Computed values

| crystal | symmetry | case | lab value | theory | remark | result |
|---|---|---|---|---|---|---|
| 3R-tungsten(IV) selenide | R3m, #160 | -0.5% biaxial strain in the (0001) plane | - | r²SCAN+D3(BJ) | - | energy relative to the unstrained structure 0.816 meV/atom; direction-averaged in-plane stress σ$_{ip}$ (positive for tension) -1.220 GPa |
| LiPd2Cu9 | P-3m1 | - | - | DFT (r2SCAN) | - | volume per atom 12.2 A^3/atom |
| Zn4SeSPo2 | I-4 | - | - | sX-LDA | - | calculated direct gap E$_g$,dir 1.074 eV |
| trigonal CsRb$_3$K$_2$As$_2$ | P3m1, #156 | +2% uniaxial strain along [0001] | - | rev-vdW-DF2 | - | DOS within ~0.2 eV of E$_F$ 0.689 states/eV per atom |
| Bi2O2S | P-3m1 | +2% biaxial strain in the (0001) plane, other dimensions held | - | SOGGA11 | - | direction-averaged in-plane stress σ$_{ip}$ (positive for tension) 3.930 GPa |
| trigonal Al$_3$In$_3$P$_4$As$_2$ | P3m1, #156 | - | - | DFT (PBEsol) | - | transverse sound velocity v$_t$ of the polycrystalline aggregate 2.958 km s⁻¹; elastic Debye temperature θ$_D$ 341.9 K |
| monoclinic SrOBr | C2/m, #12 | - | - | DFT (LDA) | - | volume per atom 22.9 A^3/atom |
| tetragonal CaPtCuSi$_2$ | I$\bar{4}$m2, #119 | - | - | PET-OMat-S (machine-learned potential) | - | heat of formation -0.67 eV/atom |
| trigonal Y$_6$O | P$\bar{3}$1m, #162 | - | - | SevenNet-l3i5 (machine-learned potential) | - | volume per atom 26.9 A^3/atom |
| orthorhombic RuPtO$_4$ | Cmmm, #65 | +2.4% biaxial strain in the (001) plane | - | SevenNet-0 (machine-learned potential) | - | volume per atom 11.3 A^3/atom |
| tetragonal Hf$_2$Sb | I4/mmm, #139 | - | - | PBEsol+SOC | - | DOS within ~0.2 eV of E$_F$ 0.824 states/eV per atom; Fermi-surface average of v$_F$ 3.157 10⁵ m/s |
| AlNbO4 | P21/c | - | - | DFT (r2SCAN) | without LO-TO splitting | highest-frequency Γ mode without LO–TO splitting 865 cm-1 |
| orthorhombic Ti$_5$Ta | Cmmm, #65 | - | - | DFT (PBEsol) | - | lowest zone-center optical phonon frequency (negative if imaginary) -120.1 cm-1 |
| monoclinic Cu$_2$HgSnTeSe$_3$ | Cm, #8 | - | - | PET-OMat-S (machine-learned potential) | - | heat of formation -0.24 eV/atom |
| D022-Mn$_3$Ga | - | -1% uniaxial strain along [001] | unstrained Mn3Ga (D022, I4/mmm): saturation moment per atom 0.26 μB | WC | - | net spin moment 0.44 μ_B/atom |
| tetragonal BaLaTe$_2$ | P4/mmm, #123 | - | - | DFT (r2SCAN) | - | volume per atom 38.3 A^3/atom |
| orthorhombic Ca$_2$HfZr$_3$Ir$_4$ | C222, #21 | - | - | DFT (PBEsol) | - | volume per atom 21.8 A^3/atom |
| tetragonal Sc$_2$Au$_2$CuZnAl$_2$ | P$\bar{4}$m2, #115 | - | - | PET-MAD-S 1.6 (machine-learned potential) | - | volume per atom 16.6 A^3/atom |
| MnP-type vanadium(II) sulfide | - | +0.5% biaxial strain in the (001) plane | - | CHGNet 0.3.0 (machine-learned potential) | without LO-TO splitting | highest-frequency Γ mode without LO–TO splitting 391 cm-1 |
| hexagonal SrPt$_3$Ga$_2$ | P6/mmm, #191 | - | - | DFT (PBEsol) | - | heat of formation -0.87 eV/atom |
| Ge4SnTe5 | Immm | - | - | DFT (PBEsol) | - | G$_H$ 38.36 GPa; E$_{VRH}$ 92.83 GPa; polycrystalline Poisson's ratio ν (Hill average) 0.210; polycrystalline P-wave velocity 4.013 km s⁻¹; transverse sound velocity v$_t$ of the polycrystalline aggregate 2.431 km s⁻¹; elastic Debye temperature θ$_D$ 267.3 K |
| hexagonal Na$_2$Zn$_2$GeSn | P$\bar{6}$m2, #187 | - | - | DFT (r2SCAN) | - | K$_0$ 30 GPa |
| orthorhombic Na$_4$CuNCl$_2$ | Immm, #71 | - | - | DFT (PBEsol) | - | volume per atom 21.6 A^3/atom |
| MgZn3O4 | R-3m | at 8 GPa | MgZn3O4 (alloy, P63mc): band gap 3.83 eV (film, optical absorption) | N12-SX | - | calculated direct gap E$_g$,dir 3.675 eV |
| monoclinic CsSbO$_2$ | C2/c, #15 | - | - | MGGAC | - | calculated direct gap E$_g$,dir 3.096 eV |
| monoclinic GeBrI | C2/m, #12 | - | - | DD-RSH-CAM | - | calculated direct gap E$_g$,dir 3.068 eV |
| cubic ScLaCuGa | F$\bar{4}$3m, #216 | - | - | MS-B86bl | - | heat of formation -0.36 eV/atom |
| tetragonal Al$_5$PAs$_4$ | I$\bar{4}$m2, #119 | - | - | r²SCANh | - | calculated direct gap E$_g$,dir 2.416 eV |
| hexagonal TaNbCN | P6$_3$mc, #186 | - | - | r²SCAN+SOC | - | DOS within ~0.2 eV of E$_F$ 0.287 states/eV per atom |
| trigonal LaCoPoO$_6$ | P312, #149 | +4.5% biaxial strain in the (0001) plane, other dimensions held | - | DFT (r2SCAN) | without LO-TO splitting | highest-frequency Γ mode without LO–TO splitting 601 cm-1 |
| Na2YScSe3S | Pm | - | - | r²SCAN+D3(BJ) | - | orientationally averaged electronic relative permittivity ε$_r$,∞ 5.647; zero-frequency electronic refractive index (directional average) 2.376 |
| L12 Ni3Ge | Pm-3m | - | - | LDA+SOC | - | Fermi-surface average of v$_F$ 1.411 10⁵ m/s |